Calculated properties

Formula  Space group  Case  measured  Functional  Formation energy per atom [eV atom⁻¹]
monoclinic Be1 Ge1 O4 Pb1  Cm  -  -  r²SCAN  -1.98
orthorhombic Cs2 P2 Sn1  Ibam  -  -  r2SCAN+rVV10  -0.53
Nd2TiO2S3  C2/m  -  -  r²SCAN  -2.70
trigonal P2 S3 Zn1  P3  -  -  r2SCAN+rVV10  -0.40
CaICl3  Cm  -  -  r2SCAN+rVV10  -1.70
SbCl3  R-3  -  SbCl3 (Pnma): formation enthalpy -0.99 eV per atom  r2SCAN+D4  -1.05
monoclinic Ga1 Mg4 Na1 P4  C2/m  -  -  LAK  -0.69
hexagonal Cu1 In1  P63/mmc  -  -  r²SCAN  0.01
rhombohedral Cl3 Cs1  R-3m  -  -  r2SCAN+rVV10  -1.33
monoclinic Ag1 As1 Br2 Hg2  P21  -  -  r²SCAN  -0.34
hexagonal Bi1 Se2 Ta1  P-6m2  -  -  r²SCAN  -0.65
tetragonal Ca1 La2 Sn1  P4/mmm  -  -  r²SCAN  -0.49
triclinic Au1 I4 K1 O12  P1  -  -  r2SCAN+rVV10  -0.51
rhombohedral La1 N2 Sc1  R-3m  -  -  r²SCAN  -1.66
cubic Co1 K3 O4  I-43m  -  -  r2SCAN+U  -1.27
cubic Mg2 Sc1  Fd-3m  -  -  r²SCAN  0.01
AlSnAsO6  P312  -  -  r²SCAN  -2.06
tetragonal Br2 Cl1 Cs1 In1  I4/mmm  -  -  r2SCAN+rVV10  -1.53
GeO2  I-4m2  -  GeO2 (phase not stated): formation enthalpy -538 kJ/mol, or -1.86 eV/atom (298 K)  r2SCAN+rVV10  -1.75
antiperovskite Sc3AlC  Pm-3m  -  -  r²SCAN  -0.69
cubic Sb1 Tl1  Pm-3m  -  -  r2SCAN+rVV10  0.19
orthorhombic Be1 O4 Rb4 Zn1  I222  -  -  HSE  -1.45
trigonal Ba1 Si4 Sr1  P-3m1  no spin  -  r²SCAN  -0.42
monoclinic Li3 Mo1 O4  Pc  -  -  r2SCAN+U  -2.20
orthorhombic I1 Sb1 Se1  Pnma  -  formation enthalpy -22.3 kcal/mol (vapour pressure measurement)  optB86b-vdW  -0.33
Ti6Cu2Ag  I4/mmm  -  -  r2SCAN+rVV10  -0.09
tetragonal H3 Pd1 Pt1 Sr1  I4mm  -  -  r²SCAN  -0.45
monoclinic Cl4 In4 Se1 Te3  Pm  -  -  r2SCAN+rVV10  -0.87
tetragonal Cs1 H1 Nb2 O5  P41212  no spin  -  r²SCAN  -2.44
Cs2LiNbS4  C2  -  -  r²SCAN  -1.48
LiCuO  I4/mmm  -  formation enthalpy -391.9 kJ/mol (powder, 298 K, oxide melt drop solution calorimetry)  r2SCAN+U  -1.35
monoclinic Ag2 Ba1 Cu1 Te3  Pm  -  -  r²SCAN  -0.56